Calculated properties

| compound | space group | case | method | result | measured |
|---|---|---|---|---|---|
| (10$\bar{1}$0) 2H-barium nickelate surface | - | no spin | r²SCAN | surface energy 0.69 J/m² | - |
| L12 FeNi3 | Pm-3m | - | r²SCAN | shear modulus 105 GPa; Young's modulus 270 GPa | - |
| As$_2$BiCs$_5$Si | P2$_1$/m, monoclinic | - | r²SCAN | theoretical band gap 0.43 eV | - |
| CdLi$_2$MgP$_2$ | P$\bar{4}$m2, tetragonal | - | r²SCAN | shear modulus 43 GPa; Young's modulus 104 GPa | - |
| Br$_6$CdCs$_2$Mg | Fm$\bar{3}$m, cubic | temperature: 600, bands: hse06, doping: 21 | r2SCAN's bands fitted to HSE06's (with spin-orbit coupling) | band gap of the bands used, in HSE06 with spin-orbit coupling, negative for an overlap 2.74 eV | - |
| tungsten oxytetrabromide (WOBr$_4$) | I4, tetragonal | - | HSE06 | theoretical least direct gap 2.00 eV | - |
| Pt$_2$SSe | P$\bar{4}$m2, tetragonal | - | Boltzmann equation in r2SCAN | ratio of the best direction's lattice thermal conductivity to the worst's at 300 K by the Boltzmann equation in r2SCAN 1.18; lattice thermal conductivity in its worst direction at 300 K by the Boltzmann equation in r2SCAN 43.54 W/(m K); mean width of the phonons, as a share of their frequency, in r2SCAN at 300 K 0.3 %; mean lattice thermal conductivity at 300 K by the Boltzmann equation in r2SCAN 48.88 W/(m K) | - |
| (021) HfOTi$_2$ surface | Cmmm, orthorhombic | - | r²SCAN | surface energy 2.12 J/m² | - |
| LiNa$_2$Nb$_2$O$_6$Ta | P3m1, trigonal | temperature: 300 | Boltzmann equation in r2SCAN | mean lattice thermal conductivity at 300 K by the Boltzmann equation in r2SCAN 22.60 W/(m K); lattice thermal conductivity in r2SCAN at 300 K in the worst direction 3.04 W/(m K); ratio of the lattice thermal conductivity in r2SCAN at 300 K in the best direction to that in the worst 10.7; mean width of the phonons, as a share of their frequency, in r2SCAN at 300 K 1.3 %; share of the lattice thermal conductivity that is tunnelling between modes at 300 K by the Boltzmann equation in r2SCAN 1.16 % | - |
| IrTe$_3$ | Im$\bar{3}$, cubic | - | r2SCAN+rVV10, with independent particles | film's extinction coefficient k at 365 nm 2.43; film's refractive index n at 365 nm 2.89 | - |
| titanium phosphide (TiP) | P6$_3$/mmc, hexagonal | spin-orbit: if heavy | phonons alone in r2SCAN, at 300 K | phonon-limited resistivity at 300 K in r2SCAN, with any correction for spin-orbit coupling 27.29 μΩ cm; mean free path of electrons at 300 K in r2SCAN, with any correction for spin-orbit coupling 8.5 nm | - |
| Ge$_4$Mg$_3$Pb$_4$S$_{16}$Tl$_2$ | I$\bar{4}$2d, tetragonal | - | HSE06 | formation energy -0.71 eV per atom | - |
| rock-salt lead telluride | Fm$\bar{3}$m, cubic | - | HSE06+D3 | formation energy -0.44 eV per atom | formation enthalpy = -70.6 kJ/mol (at 298 K) |
| Ca3Al2Cr3O12 | Ia-3d | - | r2SCAN+U | theoretical least direct gap 1.07 eV | - |
| NaScTi2O6 | R3 | - | r²SCAN | volume 11.1 Å³ per atom | - |
| Be2Mn2Al3Rh5Se16 | P2 | - | HSE06 | theoretical least direct gap 1.46 eV | - |